{"compound": "ordered Si0.5Ge0.5", "space_group": "Fmmm", "system": "(100) slab, hydrogen-terminated film, 13.7 Å thick", "method": "HSE06 hybrid DFT", "calculated VBM–CBM gap [eV]": 1.12, "lab value": "Si0.5Ge0.5 (alloy, amorphous): optical gap 1.45 eV (film, hydrogenated a-Si,Ge:H, about 50 at.% Ge, glow discharge, Tauc plot)"}
{"compound": "In4BSb5", "space_group": "Cm", "system": "neutral oxygen interstitial defect (O_{i}), 30-site supercell, all Δμ = 0 relative to the elemental phases", "method": "r2SCAN meta-GGA", "formation energy E_f [eV]": -3.10}
{"compound": "NaCaClBr2", "space_group": "Cmcm", "method": "PET-OMat-S (machine-learned potential)", "remark": "without LO-TO splitting", "highest optical phonon frequency at Γ [cm^-1]": 224}
{"compound": "orthorhombic BTO", "system": "cadmium dopant on a titanium site (CdTi), doped with 25% cadmium", "method": "DFT-LDA", "maximum spin magnetic moment on a single atom [Bohr magnetons]": 0.006}
{"compound": "HfAgGe2", "space_group": "P4/nmm", "system": "(101) slab, 10.7 Å slab", "method": "HSE06 hybrid DFT", "near-Fermi-level density of states (DOS, window half-width ≈ 0.2 eV) [states/eV per atom]": 0.469}
{"compound": "InGa5As6", "space_group": "P-4m2", "method": "rev-vdW-DF2", "calculated electronic gap between occupied and empty levels [eV]": 0.109}
{"compound": "BaSn2O3", "space_group": "C2/c", "method": "HISS", "calculated largest gap near EF [eV]": 1.934, "calculated electronic gap between occupied and empty levels [eV]": 1.934}
{"compound": "AgVF6", "space_group": "C2/m", "system": "(100) surface, 7.8 Å film", "method": "HSE06 hybrid DFT", "calculated smallest direct gap [eV]": 2.295}
{"compound": "ScTiIr", "space_group": "Pnma", "system": "(100) surface, 9.7 Å film", "method": "r²SCAN+SOC", "near-Fermi-level density of states (DOS, window half-width ≈ 0.2 eV) [states/eV per atom]": 0.957}
{"compound": "AuHgS", "space_group": "C2/m", "system": "(001) slab, 19.4 Å slab", "method": "DFT-LDA", "E_vac − EF [eV]": 5.09}
{"compound": "Ga5AlNP5", "space_group": "Pm", "system": "zinc dopant on a gallium site (ZnGa) (site 4 of 5), 1 in every 10 substituted", "method": "AM05", "calculated electronic gap between occupied and empty levels [eV]": 0.000}
{"compound": "Rb2CaSn2Se4", "space_group": "C2/m", "method": "DFT (PBEsol)", "formation energy per atom [eV per atom]": -1.05}
{"compound": "Mg2Cd3S2Se3", "space_group": "Cm", "system": "(010) slab, 4.2 Å slab", "method": "DFT (PBEsol)", "surface energy σ [J/m^2]": 0.38}
{"compound": "TiTaMo3", "space_group": "Fmm2", "system": "(010) surface, 9.1 Å film", "method": "HSE06 hybrid DFT", "E_vac − EF [eV]": 4.72}
{"compound": "H3CdSI3", "space_group": "P1", "method": "GAM", "⟨ε∞⟩": 3.784, "static refractive index n(0) averaged over directions": 1.945}
{"compound": "Ca4Ag2Ga", "space_group": "R-3m", "system": "(10-11) slab, 8.8 Å slab", "method": "DFT (PBEsol)", "E_vac − EF [eV]": 2.77}
{"compound": "LGSe (LiGaSe2)", "space_group": "P-4m2", "method": "DFT (PBEsol)", "cell volume per atom [Å^3/atom]": 22.7, "lab value": "LiGaSe2 (Pna21): volume 22.98 Å³/atom (diffraction)"}
{"compound": "Ag2Al", "space_group": "C2/c", "system": "(100) slab, 14.2 Å slab", "method": "r²SCAN+D3(BJ)", "E_vac − EF [eV]": 4.19}
{"compound": "CoTi2Se4", "space_group": "C2/m", "method": "SevenNet-0 (machine-learned potential)", "formation energy per atom [eV per atom]": -0.94}
{"compound": "Pt3S4Te2", "space_group": "C2/m", "system": "neutral sulfur vacancy (VS), 27-site supercell, all Δμ = 0 relative to the elemental phases", "method": "r2SCAN meta-GGA", "remark": "doubtful: it includes the strain energy of another functional's geometry", "formation energy E_f [eV]": 1.73}
{"compound": "Ca2Ru3CoGe4", "space_group": "P-4m2", "system": "osmium dopant on a ruthenium site (OsRu) (site 1 of 3), 1 in every 9 substituted", "method": "HSE12s", "near-Fermi-level density of states (DOS, window half-width ≈ 0.4 eV) [states/eV per atom]": 0.337}
{"compound": "TaNb2Ge6", "space_group": "C222", "method": "r²SCAN+SOC", "formation energy per atom [eV per atom]": -0.29}
{"compound": "PtAg", "space_group": "Pmmn", "system": "(010) slab, 11.8 Å slab", "method": "EAM (force field)", "remark": "doubtful: the cells may differ in a second way, such as a distortion that only some of them made, so their differences needn't come from the stated change", "surface energy σ [J/m^2]": 1.46}
{"compound": "RuPt2Al4", "space_group": "R-3m", "system": "(10-11) surface, 10.8 Å film", "method": "HSE06 hybrid DFT", "E_vac − EF [eV]": 4.44}